rhombohedral InAlBi2 (R3m, #160), +1.6% biaxial strain in the (0001) plane, other dimensions held by PBEsol (remark: doubtful) -> mean density of states in a window of roughly ±0.2 eV centred on EF 0.050 states/eV per atom
orthorhombic Ba2SrTi3O9 (Cmmm, #65), -2% biaxial strain in the (001) plane by MACE-MPA-0 (machine-learned potential) -> volume per atom 12.5 Å³ per atom
Zr2InC MAX phase (P63/mmc), +2% biaxial strain in the (0001) plane by r2SCAN -> volume per atom 19.0 Å³ per atom
Sn2BiTaO6 (Pmm2) by PBEsol (remark: doubtful: it includes the strain energy of another functional's geometry) -> heat of formation -1.66 eV/atom
trigonal WMo2 (P-3m1, #164), +1% biaxial strain in the (0001) plane, other dimensions held by PET-MAD-S 1.6 (machine-learned potential) (remark: without LO-TO splitting) -> ω_max(Γ) 191 cm⁻¹
orthorhombic TaNbSe5 (Cmcm, #63) by PBE -> volume per atom 40.1 Å³ per atom
monoclinic Ba2BiTaO6, -0.5% biaxial strain in the (001) plane by PBE0@PBE -> computed direct band gap 4.255 eV [expt.: Ba2BiTaO6 (R-3): band gap 3.2 eV (film, 40 nm, optical absorption)]
SnSiO4 (P21) by MACE-MPA-0 (machine-learned potential) -> volume per atom 15.7 Å³ per atom
rocksalt NaBr by PBE0@PBE -> computed direct band gap 5.964 eV [expt.: band gap 7.4 eV]
monoclinic W2Mo2BP (P21, #4), +1.5% uniaxial strain along [100], other dimensions held by r2SCAN -> mean density of states in a window of roughly ±0.4 eV centred on EF 0.503 states/eV per atom, strain energy 4.601 meV atom⁻¹, axial stress under uniaxial loading (tensile positive) 6.936 GPa
SiGe (P3m1) by PBEsol -> incompressibility 82 GPa
trigonal TaVCN (P3m1, #156), +4.5% biaxial strain in the (10-10) plane, other dimensions held by PET-OMat-S (machine-learned potential) -> strain energy 91.50 meV atom⁻¹, average in-plane normal stress (+ tensile, − compressive) 29.14 GPa
tetragonal ZrNi4As2 (P42/mnm, #136) by PBEsol -> volume per atom 13.0 Å³ per atom
orthorhombic Sr2ZrTiO6 (Pmm2, #25) by TASK -> computed direct band gap 3.795 eV
stannite Ag2ZnSnS4 by PBE -> volume per atom 23.5 Å³ per atom
trigonal PbZnS2 (P3m1, #156) by PET-MAD-S 1.6 (machine-learned potential) (remark: doubtful: it relaxed to a cell whose proportions differ from the given one's by over 8%) -> lowest zone-center optical phonon frequency (negative if imaginary) -27.31 cm⁻¹
tetragonal SiO2 (I4/mmm, #139) by MACE-MPA-0 (machine-learned potential) -> volume per atom 17.8 Å³ per atom [expt.: SiO2 (P3121): volume 12.58 Å³/atom (diffraction)]
Pb2HfZrO6 (P4mm), +1.6% biaxial strain in the (110) plane by LAK -> computed direct band gap 3.009 eV
polar orthorhombic ZrO2, +1% biaxial strain in the (100) plane by PBE (remark: doubtful) -> average electron effective mass 1.88 m₀
Ag2PdPbO4 (I-4m2), at 3 GPa by PBE -> computed band gap 0.00 eV
monoclinic AlIn5SbAs5 (Pm, #6) by MACE-MPA-0 (machine-learned potential) -> lowest zone-center optical phonon frequency (negative if imaginary) 38.88 cm⁻¹
trigonal Al2TeSe (P3m1, #156) by MACE-MPA-0+D3(BJ) (machine-learned potential) -> volume per atom 27.5 Å³ per atom
SiWO5 (I4mm) by r2SCAN+D3(BJ) -> computed band gap 2.11 eV
cubic Zn3CdTe4 (P-43m, #215) by PBEsol -> volume per atom 29.2 Å³ per atom
cubic perovskite SrZrO3 by HSE06@PBE -> computed band gap 5.17 eV
tetragonal CoAl2 (I4/mmm, #139) by r2SCAN -> lowest zone-center optical phonon frequency (negative if imaginary) 241.6 cm⁻¹
monoclinic HgZn3Se2Te2 (Pm, #6) by MACE-MPA-0 (machine-learned potential) -> heat of formation -0.48 eV/atom
monoclinic Nb2V2CN3 (Cm, #8) by PBE -> volume per atom 10.1 Å³ per atom
tetragonal LiLaW2O8 (I-4, #82) by PBEsol -> heat of formation -2.56 eV/atom
CeCuSiH (P-3m1) by PBE (remark: doubtful) -> stiffness matrix element C44 76.61 GPa, Poisson's ratio (Voigt–Reuss–Hill average) 0.208, polycrystalline longitudinal sound velocity 5.339 km/s, transverse sound velocity vt of the polycrystalline aggregate 3.241 km/s, Debye temperature ΘD from the average sound velocity 431.9 K
Mg4SSe2Te (P3m1) by PBE -> directionally averaged hole effective mass (harmonic mean) 0.504 m₀
cubic GdPtHgCd (F-43m, #216) by PBE -> cell parameter a 7.047 angstrom, density ρ 12.63 g/cm³, mean NN distance 3.051 angstrom